Calculated properties

Cd2SSe (P3m1)
functional: HSE06@PBE
computed smallest direct gap: 1.498 eV

Mo (Im-3m), (110) surface, 15.4 Å film
functional: optB88-vdW
D(E) averaged from about 0.2 eV below to about 0.2 eV above E_F: 0.798 states/eV per atom

1T-TiSe2 (P-3m1)
functional: optB88-vdW
cell volume per atom: 23 A^3/atom
measured: volume 21.80 Å³/atom (diffraction)

In3GaSe2S2 (P3m1), under -3% of biaxial strain in the (0001) plane
functional: PBE0@PBE
computed widest gap in the density of states around E_F: 2.636 eV
computed HOMO-LUMO energy gap ΔE_HL: 2.636 eV

PtPdSi (I-4m2), (100) surface, 10.2 Å film
functional: GGA-PBE
remark: doubtful
D(E) averaged from about 0.2 eV below to about 0.2 eV above E_F: 0.366 states/eV per atom

Hf5N5O2 (C2/m), neutral nitrogen vacancy (site 2 of 3), 36-atom cell
functional: GGA-PBE
mean outward relaxation of the nearest neighbours around the defect: 0.093 Å
maximum atomic displacement in the host lattice: 0.123 Å

Ti3HfN4 (Pm-3m), neutral interstitial oxygen atom, 32-atom cell, from the pure elements
functional: GGA-PBEsol
energy of formation: 1.2 eV

Zn5MgO6 (P31m), (10-10) surface, 9.9 Å film
functional: GGA-PBE
computed smallest direct gap: 1.558 eV

Sn2Tl3CsCl12 (P-4m2)
functional: PET-OMat-S (machine-learned potential)
maximum zone-centre phonon frequency ω_max of the modelled cell: 293.0 cm⁻¹
energy of mixing ΔE_mix (reference states: Tl2SnCl6 and Cs2SnCl6, both in space group Fm-3m): 2.641 meV/atom

CoAuAs2 (P-3m1), (10-10) surface, 13.3 Å film
functional: DFT-LDA
D(E) averaged from about 0.2 eV below to about 0.2 eV above E_F: 0.596 states/eV per atom

HfTa2Mo2C5 (C2/m)
functional: GGA-PBE
closest atom–atom distance: 2.151 Å

AuAg (Pmmn)
functional: PBE+D3(BJ)
D(E) averaged from about 0.2 eV below to about 0.2 eV above E_F: 0.296 states/eV per atom

trigonal Te, (0001) surface, 9.9 Å film
functional: HSEsol
computed bandgap: 0.0 eV
measured: bulk Te (P3121): band gap 0.33 eV

ScYO3 (P2_1/m), (010) surface, 3.7 Å film
functional: GGA-PBEsol
VBM depth below vacuum: 5.3 eV

Ge3Si (P3m1), (11-20) surface, 7.9 Å film, hydrogen-capped
functional: DFT-LDA
electron affinity χ: 3.0 eV

ThGeO4 (I4_1/amd)
functional: r2SCAN+D3(BJ)
cell volume per atom: 14 A^3/atom
measured: volume 14.24 Å³/atom (diffraction)

ZnSiO3 (C2/m), (001) surface, 22.1 Å film
functional: GGA-PBEsol
mean NN distance: 1.767 Å
distance between the top and bottom atomic planes of the slab: 20.77 Å
closest atom–atom distance: 1.654 Å

alpha-SnO (P4/nmm), sheet, 2 layers
functional: DFT-LDA
energy of cleavage: 0.6 J/m^2

ZrHfN2 (P-6m2)
functional: GGA-PBEsol
E_f: -1.9 eV per atom

SiGeO4 (C2221)
functional: HSE
computed bandgap: 6.1 eV

Cs2Se (Pnma), (001) surface, 10.7 Å film
functional: r²SCAN
mean NN distance: 3.508 Å
distance between the top and bottom atomic planes of the slab: 9.168 Å
closest atom–atom distance: 3.468 Å

4H-ZnS (P63mc), Ga substituting for Zn (site 1 of 2), 1 in 16
functional: GGA-PBEsol
remark: doubtful: the moment doesn't fit the electron count, so bands are partly filled on this k-mesh
total spin magnetic moment of the cell: 0.669 Bohr magnetons
maximum atom-resolved spin moment: 0.188 Bohr magnetons

SnOsS (Pmn2_1), (100) surface, 6.1 Å film
functional: GGA-PBEsol
mean NN distance: 2.363 Å
distance between the top and bottom atomic planes of the slab: 4.730 Å
closest atom–atom distance: 2.228 Å

BiSb3Se3Te3 (Cm), 2D sheet, 2 layers
functional: HSE
remark: doubtful: the step to a band edge, which was taken from another method's bands, may not hold here
VBM depth below vacuum: 4.9 eV